r²SCAN run on intermetallic Ba2Ag2In3 (C2/m, #12) finished: V/N = 29.6 Å³/atom
r2SCAN+rVV10 run on lanthanum sulfide La8S11 (Cmcm, #63) finished: V/N = 26.8 Å³/atom
r²SCAN run on lanthanum palladium germanide La2Pd3Ge3 (Pmmn, #59) finished: V/N = 20.8 Å³/atom
r²SCAN run on Nb2FeIr5 (Amm2) finished: V/N = 14.7 Å³/atom
r2SCAN+U+rVV10 run on rubidium iron chloride Rb2Fe2Cl7 (C2/m, #12) finished: V/N = 32.1 Å³/atom
r2SCAN+rVV10 run on C6H9N3O5 (P-1, #2) finished: V/N = 8.8 Å³/atom [measured: volume = 9.26 Å³/atom (120 K, diffraction)]
r²SCAN run on intermetallic Cu3AgAl2 (C2/c, #15) finished: V/N = 13.4 Å³/atom
r2SCAN+rVV10 run on S2 Se2 Si1 Sr2 (P21/m, #11) finished: V/N = 26.0 Å³/atom
r²SCAN run on palladium phosphide Pd2P (Pnma, #62) finished: V/N = 14.6 Å³/atom
r2SCAN+rVV10 run on C16H11NOS2 (P-1, #2) finished: V/N = 10.5 Å³/atom
r²SCAN run on intermetallic Nb2CrPt9 (P4/mmm, #123) finished: V/N = 15.5 Å³/atom
r²SCAN run on intermetallic TiIrPdAl (I-4m2, #119) finished: V/N = 14.5 Å³/atom
r²SCAN run on intermetallic Ti9Cr4Ni (P63/mmc, #194) finished: V/N = 15.6 Å³/atom
r²SCAN run on O1 Pm1 Sb1 Zn1 (P4/nmm, #129) finished: V/N = 20.5 Å³/atom
r²SCAN run on MgHf6In (P4/mmm) finished: V/N = 21.5 Å³/atom
r²SCAN run on Pd12PtAu3 (P4/mmm) finished: V/N = 15.4 Å³/atom
r²SCAN run on cadmium sulfite (R-3, #148) finished: V/N = 14.3 Å³/atom
r²SCAN run on intermetallic La6Mg3Zn (P21/m, #11) finished: V/N = 31.4 Å³/atom
r²SCAN run on intermetallic Rh2MnIn (P4/mmm, #123) finished: V/N = 15.3 Å³/atom
r²SCAN run on Ba6Pd2Ag (P-31m) finished: V/N = 47.1 Å³/atom
r2SCAN+rVV10 run on YCuMgTe3 (P21/m) finished: V/N = 26.5 Å³/atom
r²SCAN run on calcium platinum aluminum germanide Ca2Pt4Al3Ge (P-4m2, #115) finished: V/N = 18.6 Å³/atom
r²SCAN run on intermetallic Ni9Rh2Cu (P4/mmm, #123) finished: V/N = 11.3 Å³/atom
r²SCAN run on scandium palladium phosphide ScPdP (Pnma, #62) finished: V/N = 15.8 Å³/atom
r²SCAN run on Na2ZnP2O7 (P42/mnm) finished: V/N = 12.7 Å³/atom [measured: volume = 12.65 Å³/atom (diffraction)]
r2SCAN+rVV10 run on C18H15F3O2S2 (P-1, #2) finished: V/N = 10.1 Å³/atom
r²SCAN run on intermetallic Sc3Rh2Pt (P4/mmm, #123) finished: V/N = 16.9 Å³/atom
r2SCAN+rVV10 run on C8H6N4O8 (P21/c) finished: V/N = 10.5 Å³/atom
r2SCAN+U run on yttrium chromium molybdenum oxide YCrMoO6 (P-31c, #163) finished: V/N = 12.1 Å³/atom
r²SCAN run on O1 S1 Zr6 (R-3, #148) finished: V/N = 19.9 Å³/atom
r²SCAN run on GdNpO4 (P4/mmm) finished: V/N = 12.8 Å³/atom
r2SCAN+rVV10 run on strontium indium tin nitride Sr2InSnN (P21/m, #11) finished: V/N = 27.1 Å³/atom